Calculated properties

HSE06 predicts that hexagonal ZnTe (space group P6₄22, hexagonal) has a computed E_g^dir of 1.342 eV. As measured, ZnTe (zincblende, F-43m) has a band gap of 2.3 eV. HSE06 predicts that a (010) slab of monoclinic Sb₂SeTe₂ (space group Pm, monoclinic) (slab thickness = 14.7 Å) has a computed E_g^dir of 0.790 eV. In experiments on bulk Sb2SeTe2 (alloy, R-3m), the band gap is 0.42 eV (98 K, FTIR). rSCAN predicts that rhombohedral AlBN₂ (space group R3m, rhombohedral) has a computed E_g^dir of 4.630 eV. PBE0@PBE predicts that a sheet of InS (space group P63/mmc) (2 layers) has a computed E_g^dir of 2.842 eV. Experiment gives bulk InS (Pnnm) a smallest direct gap of 2.45 eV (single crystal, 290 K, electroreflectance). HSE06@PBE predicts that trigonal ordered Ga₀.₅Al₀.₅N (space group P3m1, trigonal) has a computed E_g^dir of 4.114 eV. LDA+U predicts that orthorhombic ordered Zr₀.₅Ti₀.₅O₂ (space group Pmma, orthorhombic) has a computed E_g^dir of 2.652 eV. When Zr0.5Ti0.5O2 (alloy, Pbcn) is measured, the band gap is 3.65 eV (diffuse reflectance at room temperature). HSE06@PBE predicts that a (100) slab of monoclinic YTaO₄ (space group P2₁, monoclinic) (slab thickness = 5.1 Å) has a computed E_g^dir of 4.836 eV. As measured, bulk YTaO4 (C2/c) has a band gap of 5.0 eV (transmittance). LDA gives the (11-20) surface of In3Ga2P3As2 (space group R3m) (6.1 Å film) a computed E_g^dir of 0.594 eV. HSE06@PBE gives the (010) surface of fergusonite YNbO4 (space group C2/c) (16.4 Å film) a computed E_g^dir of 5.374 eV. Experiment gives bulk YNbO4 (C2/c) an optical gap of 4.4 eV (luminescence excitation spectrum). rev-vdW-DF2 gives a sheet of Mo4SSe7 (space group Cm) (2 layers) a computed E_g^dir of 1.288 eV. HSE06@PBE gives rock-salt CaO (space group Fm-3m) a computed E_g^dir of 6.042 eV. As measured, it has a smallest direct gap of 7.08 eV (assigned to Γ though others put the least direct gap at X, at an unstated temperature). PBEsol gives a (010) slab of monoclinic TaVO₅ (space group P2₁/m, monoclinic) (slab thickness = 9.3 Å) a computed E_g^dir of 1.099 eV. HSE06@PBE gives a sheet of Sb2Se3 (space group Pnma) (2 layers) a computed E_g^dir of 1.328 eV. In experiments on bulk Sb2Se3 (orthorhombic, Pnma), the smallest direct gap is 1.17 eV (298 K). LDA predicts that a (100) slab of tetragonal In₂AlP₃ (space group I4̄m2, tetragonal) (slab thickness = 6.1 Å) has a computed E_g^dir of 0.754 eV. HSE06 predicts that rhombohedral KYS₂ (space group R3̄m, rhombohedral) has a computed E_g^dir of 4.131 eV. HSE06@PBE gives a (101̄0) slab of wurtzite Si₀.₅Ge₀.₅ (space group P6₃mc, hexagonal) (H-capped slab of thickness 10.1 Å) a computed E_g^dir of 1.471 eV. PBE predicts that ferroelectric LiNbO₃ (space group R3c, rhombohedral) has a computed E_g^dir of 3.567 eV. Experimentally, it has a smallest direct gap of 3.9 eV (single crystal, 298 K, direct transition). HSE06@PBE gives the (010) surface of Ga2AlN3 (space group Imm2) (19.1 Å film) a computed E_g^dir of 3.335 eV. Experimentally, Ga2AlN3 (alloy, P63mc) has a band gap of 4.09 eV (film, photoluminescence peak). PBEsol predicts that a (010) slab of orthorhombic Hg₂ZnTe₃ (space group Imm2, orthorhombic) (slab thickness = 6.9 Å) has a computed E_g^dir of 0.917 eV. HSEsol predicts that the (110) surface of ThSiO4 (space group I41/amd) (7.6 Å film) has a computed E_g^dir of 5.624 eV. PBE+D3(BJ) predicts that monoclinic W₂MoS₃Se₃ (space group Cm, monoclinic) has a computed E_g^dir of 1.430 eV. HSE06@PBE predicts that a sheet of monoclinic Sn₂Pt₂S₃Se₅ (space group Pm, monoclinic) (1 monolayer) has a computed E_g^dir of 2.169 eV. PBEsol gives a (111) slab of cubic Cs₂SnCl₆ (space group Fm3̄m, cubic) (slab thickness = 17.3 Å) a computed E_g^dir of 2.377 eV. When bulk Cs2SnCl6 (vacancy-ordered double perovskite, Fm-3m) is measured, the band gap is 3.9 eV. HSE06 predicts that the (110) surface of zinc-blende BP (space group F-43m) (11.2 Å film) has a computed E_g^dir of 1.971 eV. In the lab, BP (F-43m) shows a smallest direct gap of 4.25 eV (film, photo- and electroreflectance).